Mo2TaTi (Fm-3m, #225) by EAM (force field) => bulk modulus 204 GPa
cubic PbTiO3 (Pm-3m) by optB88-vdW => bulk modulus 184 GPa [measured: PbTiO3 (P4mm): bulk modulus = 81.56 GPa]
GaScGeO (R-3m, #166) by MACE-MPA-0 (machine-learned potential) (remark: doubtful: it relaxed to a cell whose proportions differ from the given one's by over 8%) => bulk modulus 94 GPa
inverse Heusler CoTi2Si by GGA-PBE => bulk modulus 155 GPa
Ga2RhLi (Fm-3m, #225) by PET-OMAD-S (machine-learned potential) => bulk modulus 115 GPa
ordered Sc0.6In0.4N (I4/mmm, #139) by GGA-PBEsol => bulk modulus 198 GPa
Al2NP (P3m1, #156) by PET-OMat-S (machine-learned potential) => bulk modulus 113 GPa
TaZrSi2 (P21/m, #11) by PET-MAD-S 1.6 (machine-learned potential) => bulk modulus 166 GPa
ordered Si0.5Ge0.5 (P3m1, #156) by PET-MAD-S 1.6 (machine-learned potential) => bulk modulus 78 GPa
Hf2BiLiO6 (Fm-3m, #225) by DFT-LDA => bulk modulus 191 GPa
ScAlO3 (R3c) by r²SCAN+D3(BJ)-ATM => bulk modulus 198 GPa [measured: ScAlO3 (GdFeO3-type perovskite, Pnma): bulk modulus = 218 GPa (isothermal, from high-pressure compression)]
δ-YH2 (Fm-3m) by DFT-LDA => bulk modulus 92 GPa [measured: bulk modulus = 86.4 GPa]
ordered W0.5Mo0.5SSe (Pm, #6) by SevenNet-l3i5+D3(BJ) (machine-learned potential) => bulk modulus 62 GPa
Cu3LaS3 (R-3, #148) by MACE-MPA-0 (machine-learned potential) => bulk modulus 66 GPa
indium(III) phosphide by GFN1-xTB (tight binding) => bulk modulus 68 GPa [measured: bulk modulus = 71 GPa (cubic)]
HfZr (R-3m) by GGA-PBE => bulk modulus 102 GPa
B1 lanthanum monotelluride by GGA-PBE => bulk modulus 55 GPa [measured: bulk modulus = 60.6 GPa]
AlMg3 (Pm-3m, #221) by MACE-MPA-0 (machine-learned potential) => bulk modulus 47 GPa
GaInNSb (Pmm2, #25) by MACE-MPA-0 (machine-learned potential) (remark: doubtful: it relaxed to a cell whose proportions differ from the given one's by over 8%) => bulk modulus 57 GPa
ordered Ba0.5Ca0.5SnO3 (P4/mmm, #123) by SevenNet-l3i5 (machine-learned potential) => bulk modulus 143 GPa
ordered InP0.4As0.6 (R3m, #160) by GFN1-xTB (tight binding) => bulk modulus 59 GPa
ordered W0.5Mo0.5Al5 (P312, #149) by EAM (force field) => bulk modulus 69 GPa
copper(II) oxide (F-43m, #216) by DFT-LDA => bulk modulus 178 GPa
LiInTe2 (R-3m) by GGA-PBEsol => bulk modulus 35 GPa